Compound  Space group  Case  Theory  Remark  Result  expt.
TiSi3O8  Immm  -  PET-OMat-S (machine-learned potential)  -  average volume per atom 8.7 Å³ per atom  -
Na₂S  No. 194  at 8 GPa  CHGNet 0.3.0 (machine-learned potential)  -  average volume per atom 17.4 Å³ per atom  Na2S (Fm-3m) at ambient pressure: volume 23.39 Å³/atom (diffraction)
BaTeSe  No. 69  -  PET-OMat-S (machine-learned potential)  -  ΔHf -1.25 eV atom⁻¹  -
BiScSeTe2  R3m  -  GW (G0W0 from PBE)  -  theoretical minimum direct band gap 0.905 eV  -
Ti₃NbN₄  No. 166  -  PBEsol  -  ΔHf -1.78 eV atom⁻¹  -
SnPtS₃Se  No. 46  -  SevenNet-0 (machine-learned potential)  without LO-TO splitting  highest-frequency Γ mode without LO–TO splitting 313 1/cm  -
W₂CrMoO₁₂  No. 44  at 16 GPa  PBEsol  -  average volume per atom 12.4 Å³ per atom  -
SnGeSi4N8  Pm  +3% uniaxial strain along [001]  GLLB-SC  -  theoretical minimum direct band gap 4.484 eV  -
SnPtS4  P-3m1  -  rVV10  -  bulk modulus K 45 GPa  -
hexagonal close-packed Pb  -  -  PBE  -  average volume per atom 31.5 Å³ per atom  volume 29.31 Å³/atom (diffraction)
In₃Ga₃As₄Sb₂  No. 156  -  PET-OMat-S (machine-learned potential)  -  lowest ω_opt(Γ) (< 0 if imaginary) 26.23 1/cm  -
ScInGaN3  Imm2  -2.4% biaxial strain in the (001) plane  B3LYP  -  theoretical minimum direct band gap 2.978 eV  -
Ta₃TiVC₅  No. 107  +2.25% uniaxial strain along [001], other dimensions held  MACE-MPA-0 (machine-learned potential)  -  energy relative to the unstrained structure 10.56 meV/atom; uniaxial stress (+ tensile, − compressive) 13.54 GPa  -
Pb₃Zn₂SeTe₄  No. 12  -  mBJ  -  hole eff. mass (directional harmonic avg.) 0.559 m0  -
HfVSe2Te2  -  sheet, -2% uniaxial strain along a shortest lattice vector  PBEsol  doubtful  work function Φ 5.16 eV  -
GaAlNP  No. 160  at 4 GPa  mBJ  -  theoretical band-gap energy 0.00 eV  -